We ran LDA on Ni6SnTeSe (space group I4mm, No. 107) and found that its DOS within ~0.2 eV of E_F is 0.684 states/eV per atom.
We ran rev-vdW-DF2 on a (10-10)-oriented Au3CuIn2Sn6 surface (space group P-3m1, No. 164) (thickness t = 3.8 Å) and found that its work function Φ is 4.35 eV.
We ran optPBE-vdW on a (110)-oriented ZrNbMn2 surface (space group P4/mmm, No. 123) (thickness t = 4.3 Å) and found that its magnetic moment per atom is 0.69 μB per atom.
Experimentally, CuGaTe2 (I-42d) has a bulk modulus of 51.5 GPa (from speeds of sound). When copper gallium ditelluride (space group P3m1, No. 156) is calculated with PET-OMat-S (machine-learned potential), the bulk modulus B_0 is 45 GPa.
When a neutral Li antisite on the Ge site in Li2CoGeS4 (space group Pc, No. 7) (supercell size: 32 atoms) is calculated with r2SCAN+rVV10, the theoretical width of the largest electronic gap close to E_F is 0.231 eV and the theoretical HOMO-LUMO gap is 0.038 eV.
We ran PBEsol on the (100) surface of Np2Pt2In (space group P4/mbm) (11.4 Å film) and found that its work function Φ is 3.30 eV.
We ran PET-MAD-S 1.6 (machine-learned potential) on MoGeO2 (space group R-3m, No. 166) and found that its bulk modulus B_0 is 129 GPa.
We ran r²SCAN on a (11-20)-oriented Ru2PtNiAl4 surface (space group R-3m, No. 166) (thickness t = 10.5 Å) and found that its work function Φ is 4.92 eV.